Calculated properties

At the rev-vdW-DF2 level, Sb2SSeTe in C2/m, #12 shows a volume per atom of 28 Å^3/atom.
According to r2SCAN, MoPbF6 in R-3, #148 (remark: doubtful: two programs disagree under PBEsol) has a volume per atom of 17 Å^3/atom.
According to HSE06, Al4CuAg2 in R3m, #160 has a volume per atom of 16 Å^3/atom.
According to r2SCAN, InPd2RuMg3Ge2 in Amm2, #38 has a volume per atom of 17 Å^3/atom.
At the r2SCAN level, Pb2ZnTi5 in I4/mmm, #139 shows a volume per atom of 19 Å^3/atom.
At the MACE-MPA-0 (machine-learned potential) level, AlFeLa2O6 in C2/m, #12 shows a volume per atom of 12 Å^3/atom.
According to SevenNet-0 (machine-learned potential), Al5GaCo6 in Cmmm, #65 (+1% isotropic strain within the (001) plane) has a volume per atom of 12 Å^3/atom.
At the vdW-DF3-opt1 level, CdTe in R3m, #160 shows a volume per atom of 35 Å^3/atom. When CdTe (F-43m) is measured, the volume is 34.01 Å³/atom (diffraction).
According to HSE06+D3(BJ), TiZr2HfTe8 in P2/m, #10 has a volume per atom of 27 Å^3/atom.
According to SOGGA, Ru3Ni2Sc6 in Immm, #71 has a volume per atom of 17 Å^3/atom.
According to r2SCAN, Ni5Pt5Co2 in C2/m, #12 has a volume per atom of 13 Å^3/atom.
At the PBEsol level, Ni2SrBa3Sb2O12 in P-4m2, #115 shows a volume per atom of 13 Å^3/atom.
According to PBEsol, InPtRuMg in P4/mmm, #123 has a volume per atom of 16 Å^3/atom.
According to r2SCAN, PbZnO3 in R-3, #148 has a volume per atom of 12 Å^3/atom.
According to r2SCAN, HfVAg in P4/nmm has a volume per atom of 17 Å^3/atom.
At the MACE-MPA-0 (machine-learned potential) level, AlV2TiC2 in P63/mmc, #194 shows a volume per atom of 11 Å^3/atom.
According to PBEsol, Na2Zn2GeSn in P-6m2, #187 has a volume per atom of 21 Å^3/atom.
According to rev-vdW-DF2, V2ZrHfSe8 in P2/m, #10 (under an applied pressure of 1 GPa) has a volume per atom of 22 Å^3/atom.
At the r2SCAN+D3(BJ) level, C7H7ClO4 in P-1, #2 (+4.5% isotropic strain within the (010) plane) shows a volume per atom of 11 Å^3/atom. As measured, unstrained C7H7ClO4 (P-1) has a volume of 10.36 Å³/atom (120 K, diffraction).
According to PET-MAD-S 1.6 (machine-learned potential), HfNa2Cs2S4 in C222, #21 has a volume per atom of 34 Å^3/atom.
According to MACE-MPA-0 (machine-learned potential), Mo5NbTi in Fmm2, #42 (-1% strain applied along the [010] axis) has a volume per atom of 16 Å^3/atom.
At the r2SCAN+rVV10 level, IrCsS2 in R3m, #160 shows a volume per atom of 22 Å^3/atom.
At the AM05+U level, CrFrSe2 in R-3m, #166 shows a volume per atom of 27 Å^3/atom.
At the PET-OMat-S (machine-learned potential) level, In5AgNi3 in I-4m2, #119 shows a volume per atom of 20 Å^3/atom.